DFT results

DFT-HSE06 gives CaCO₃ (P-1, No. 2) a theoretical least direct gap of 7.04 eV.
DFT-HSE06 predicts that YAgOSe (P4/nmm, No. 129) has a theoretical least direct gap of 2.01 eV.
DFT-HSE06 gives La2CdThO6 (R-3m) a theoretical least direct gap of 3.34 eV, a density of 6.85 g/cm³ and an energy above competing phases of 65 meV/atom.
r2SCAN+D3 predicts that Ca(ClO₄)₂·4H₂O (P-1, No. 2) has a theoretical least direct gap of 6.36 eV.
DFT-r2SCAN predicts that Mg₂CoH₅ (I4mm, No. 107) (no spin) has a theoretical least direct gap of 1.59 eV.
DFT-HSE06 predicts that BaSrBiTaO₆ (F-43m, No. 216) has a theoretical least direct gap of 3.53 eV.
DFT-HSE06 predicts that Tl2HgO2 (C2/m) has a theoretical least direct gap of 2.12 eV.
r2SCAN+U+rVV10 gives HgMnWBr₇ (C2, No. 5) a theoretical least direct gap of 2.21 eV.
DFT-HSE06 gives ZrI₃ (Pmmn, No. 59) a theoretical least direct gap of 1.02 eV.
DFT-HSE06 gives CsBa₂Nb₃O₁₀ (P4/mmm, No. 123) a theoretical least direct gap of 3.20 eV.
DFT-HSE06 predicts that LuOCl (P4/nmm, No. 129) has a theoretical least direct gap of 6.54 eV.
DFT-HSE06 gives MgCdP₈ (P-1, No. 2) a theoretical least direct gap of 1.21 eV.
As measured, AgBiP2Se6 (R-3) has a smallest direct gap of 1.67 eV (at 20 K, by thermoreflectance, on a thin flake). DFT-HSE06 gives AgBiP₂Se₆ (R-3, No. 148) a theoretical least direct gap of 2.33 eV.
DFT-HSE06 predicts that NaScPb (Pnma) has a theoretical least direct gap of 1.00 eV.
r2SCAN+rVV10 predicts that KAgBr₄ (P2₁/c, No. 14) has a theoretical least direct gap of 0.90 eV.
DFT-r2SCAN gives Rb₂Se₂O₃ (P-3m1, No. 164) a theoretical least direct gap of 2.29 eV.